First-principles data

Within r2SCAN+D3(BJ), AgInSiTe4 in I-4 is found to have a volume of 31.6 Å³ per atom.
γ-CuTi-type AgTi was studied in GGA-PBEsol, where its density of states within about 0.2 eV of the Fermi level equals 0.564 states/eV per atom, its Drude plasma energy (mean over directions) equals 4.353 eV, its Drude plasma energy (in the basal plane) equals 4.712 eV, its Drude plasma energy (along c) equals 3.526 eV, its resistivity times mean free path, ρλ (mean over directions) equals 17.11 10⁻¹⁶ Ω m² and its resistivity times mean free path, ρλ (in the basal plane) equals 16.34 10⁻¹⁶ Ω m².
Within r²SCAN, Ag2Zn2In2TeSe5 in P1 is found to have an electron effective mass of 0.08 electron masses.
rubidium lithium arsenide (RbLi2As) in #166 was studied in HSE, where its electron effective mass equals 0.22 electron masses.
Within r²SCAN, TaWZr2C4 in P2/m (on the lattice of TaWV2C4) is found to have a phonon-limited resistivity at 300 K of 15.8 μΩ cm.
Mg4HgZnTe6 in P3m1 was studied in r²SCAN, where its calculated smallest direct gap equals 1.119 eV.
SbO2At in #63 was studied in r2SCAN+D3(BJ), where its longest distance from Sb to its first shell of neighbours equals 2.109 Å.
Ti3C2N in #164 (same cell size and shape as Zr3C2N) was studied in r²SCAN (remark: without LO-TO splitting), where its highest zone-center phonon equals 511 cm⁻¹.
NaLiSn2I6 in R3 was studied in GGA-PBEsol (remark: without LO-TO splitting), where its highest zone-center phonon equals 195 cm⁻¹.
Within HSE, Ag2Zn in Fmmm (remark: without LO-TO splitting) is found to have a highest zone-center phonon of 159 cm⁻¹.
Cr3Rh in Pm-3m was studied in HSE, where its density of states within about 0.2 eV of the Fermi level equals 0.850 states/eV per atom and its mean Fermi velocity equals 5.177 10⁵ m/s.
Within r²SCAN, Cd5SnS5Te in #156 is found to have a volume of 22.5 Å³ per atom.
the Mg-Sc-Au compound Mg3Sc3Au2 in #189 (same cell size and shape as Mg3Sc3Rh2) was studied in MS-PBEl, where its density of states within about 0.2 eV of the Fermi level equals 0.740 states/eV per atom.
titanium zirconium tungsten nitride (TiZrWN3) in #174 was studied in GGA-PBEsol, where its resistivity times mean free path, ρλ (in the basal plane) equals 13.41 10⁻¹⁶ Ω m², its resistivity times mean free path, ρλ (along c) equals 17.27 10⁻¹⁶ Ω m², its Poisson's ratio (Hill average) equals 0.240, its longitudinal speed of sound in a polycrystal equals 7.601 km/s, its transverse speed of sound in a polycrystal equals 4.447 km/s and its elastic Debye temperature equals 671.5 K.
the Nb-Ru compound Nb2Ru in #123 was studied in SevenNet-l3i5 (machine-learned potential), where its lowest optical phonon at the zone centre (negative if imaginary) equals 24.54 cm⁻¹.
Within PET-OMAD-S (machine-learned potential), Ga2AlP2Sb in #119 is found to have an elastic constant C44 of 46.34 GPa, a Poisson's ratio (Hill average) of 0.276, a Vickers hardness (empirical estimate) of 5.382 GPa, a longitudinal speed of sound in a polycrystal of 5.201 km/s, a transverse speed of sound in a polycrystal of 2.893 km/s and an elastic Debye temperature of 338.5 K.
ZrTi2W in P4/mmm was studied in PBEsol+DMFT, where its largest lasting moment of a d shell in the paramagnet equals 0.173 μB, its largest instantaneous moment of a d shell equals 1.622 μB and its mass enhancement of the quasiparticles equals 1.086.
Within HSE, barium manganese phosphide (BaMnP) in #129 (remark: doubtful: it relaxed to a cell whose proportions differ from the given one's by over 8%) is found to have a formation energy of -0.81 eV per atom.
hafnium molybdenum vanadium carbide (Hf2Mo3VC6) in #156 was studied in GGA-PBEsol, where its density of states within about 0.4 eV of the Fermi level equals 0.441 states/eV per atom.
Within HSE12, the Ti-Ag-Cu compound TiAgCu4 in #216 is found to have a density of states within about 0.2 eV of the Fermi level of 0.423 states/eV per atom.
lithium zinc orthophosphate (LiZnPO4) in #82 was studied in GGA-PBEsol, where its electron effective mass equals 0.53 electron masses.
BaSbAs in #38 (at 1.5 GPa) was studied in rMS-RPBEl (remark: doubtful), where its density of states within about 0.2 eV of the Fermi level equals 0.282 states/eV per atom.
the Mg-Cu-In compound Mg3Cu3In in #166 was studied in PET-OMat-S (machine-learned potential), where its shear modulus (Hill average) equals 30.52 GPa, its Young's modulus (Hill average) equals 78.19 GPa, its elastic constant C11 equals 111.0 GPa, its elastic constant C12 equals 43.54 GPa, its elastic constant C13 equals 28.14 GPa and its elastic constant C33 equals 114.7 GPa.
Within MACE-MPA-0 (machine-learned potential), AgLaO2 in P63/mmc is found to have a formation energy of -2.16 eV per atom.
the Fe-Ru-Co-Ga compound Fe2RuCo3Ga6 in #12 was studied in r²SCAN (remark: doubtful), where its formation energy equals -0.13 eV per atom.
calcium cadmium arsenide (Ca4CdAs) in #123 was studied in optB88-vdW, where its formation energy equals -0.61 eV per atom.
Within HSE, the Nb-Fe compound Nb11Fe in #71 is found to have a formation energy of 0.11 eV per atom.
Within r²SCAN, CoNiO3 in R-3 is found to have a density of 6.300 g/cm³, a mean distance to the nearest neighbour of 1.881 Å, a lattice constant a of 4.803 Å, a lattice constant c of 13.11 Å and a mean distance from the Co site to its 6 nearest neighbours of 1.882 Å.
Within WC, Rb2AlH5 in P4/mmm is found to have a hole mass (harmonic mean over directions) of 0.891 m_e.
Within MEAM (force field), fluorite-type platinum dialuminide in #225 (uniaxially strained by -2.4% along [111]) is found to have a volume of 17.4 Å³ per atom. Experiment gives unstrained PtAl2 (Fm-3m) a volume of 17.20 Å³/atom (diffraction).
barium strontium silver germanide (BaSrAgGe) in #160 was studied in HISS, where its volume equals 40.2 Å³ per atom.
CsLiCdO2 in C2/m was studied in r²SCAN (remark: without LO-TO splitting), where its highest zone-center phonon equals 498 cm⁻¹.